First-principles data

Within HSE06+D4, the (010) surface plane of Cd2O4Si (Pbam, #55) (4.9 Å slab) is found to have a calculated lowest direct bandgap of 1.633 eV. Within HSE06@PBE, the (010) surface plane of O2Si (Cc, #9) (13.2 Å slab) is found to have a calculated lowest direct bandgap of 3.526 eV. In the lab, bulk O2Si (P42/mnm) shows an optical gap of 8.75 eV (single crystal, 290 K, optical absorption threshold). The (100) surface of BiCuSeO (P4/nmm) (3.9 Å film) was studied in PBE+D4, where its calculated lowest direct bandgap equals 0.579 eV. Within HSE06, a sheet of Au2SO4 (Fddd) (4 layers) is found to have a calculated lowest direct bandgap of 2.789 eV. The (001) surface plane of AlLiO2 (P4_12_12, #92) (7.9 Å slab) was studied in PBE+D3(BJ), where its calculated lowest direct bandgap equals 3.757 eV. The (010) surface plane of FeB-type LaSi (Pnma, #62) (4.0 Å slab) was studied in r2SCAN, where its calculated lowest direct bandgap equals 0.547 eV. Within revPBE, the (001) surface plane of FeSe2 (Pa-3, #205) (11.4 Å slab) (remark: doubtful) is found to have a calculated lowest direct bandgap of 0.280 eV. The (11-20) surface plane of CGePbSi (R3m, #160) (3.8 Å slab) was studied in PBE, where its calculated lowest direct bandgap equals 0.851 eV. Within PBEsol, ordered Sn0.5Ge0.5Te (Cm, #8) is found to have a calculated lowest direct bandgap of 0.248 eV. AuCu3OS (R3m) was studied in HSE06, where its calculated lowest direct bandgap equals 2.471 eV. Within HSE06@PBE, the (0001) surface plane of β-N4Si3 (7.3 Å slab) is found to have a calculated lowest direct bandgap of 3.361 eV. In the lab, bulk N4Si3 (c (cubic), Fd-3m) shows a band gap of 4.8 eV. ReS3TeV (Pmn2_1, #31) was studied in LDA, where its calculated lowest direct bandgap equals 0.732 eV. HfTiO4 (Pmn21) was studied in TPSS, where its calculated lowest direct bandgap equals 3.644 eV. CdCl2 (R-3m) was studied in HSE06@PBE, where its calculated lowest direct bandgap equals 4.961 eV. As measured, it has a band gap of 6.4 eV (single crystal, near-normal-incidence reflectance). The (11-20) surface plane of CCaN2 (R-3m, #166) (5.6 Å slab) was studied in r2SCAN, where its calculated lowest direct bandgap equals 3.214 eV. The (001) surface of alpha-cristobalite GeO2 (P41212) (5.5 Å film) was studied in PBE, where its calculated lowest direct bandgap equals 2.143 eV. In experiments on bulk GeO2 (rutile, P42/mnm), the band gap is 4.68 eV. The (100) surface plane of θ-Al2O3 (C2/m, #12) (17.3 Å slab) was studied in HSE06@PBE, where its calculated lowest direct bandgap equals 6.336 eV. In experiments on bulk Al2O3 (α, R-3c), the band gap is 8.7 eV (single crystal). Within HSE06@PBE, a sheet of alpha-GaTe (2-layer stack) is found to have a calculated lowest direct bandgap of 1.988 eV. Experiment gives GaTe (C2/m) a band gap of 1.67 eV (nanostructure, 4 layers, room-temperature photoluminescence peak). Within PBE0@PBE, ordered Ge0.5Si0.5O2 (P2_1, #4) is found to have a calculated lowest direct bandgap of 6.885 eV. GeN4Si2 (P2_1/m, #11) was studied in r2SCAN+D3(BJ), where its calculated lowest direct bandgap equals 4.276 eV. Within r2SCAN+D3(BJ), a sheet of MoSSe (P3m1, #156) (5-layer stack) (remark: doubtful: the gap is so narrow that the bands may be crossed or inverted) is found to have a calculated lowest direct bandgap of 0.694 eV. The (100) surface plane of AsBaFZn (P4/nmm, #129) (8.4 Å slab) was studied in PBEsol, where its calculated lowest direct bandgap equals 0.948 eV. Within PBE0@PBE, a sheet of InTe (R3m, #160) (2-layer stack) is found to have a calculated lowest direct bandgap of 2.128 eV. Measurements on InTe (P63/mmc) find a band gap of 1.8 eV (film, 2 layers, scanning tunnelling spectroscopy). The (100) surface plane of ordered InAs0.5Sb0.5 (Pmn2_1, #31) (6.8 Å slab) was studied in rev-vdW-DF2, where its calculated lowest direct bandgap equals 0.400 eV. Experiment gives InAs0.5Sb0.5 (alloy, zinc blende, F-43m) a band gap of 0.11 eV (film, 5 K, magneto-infrared transmission).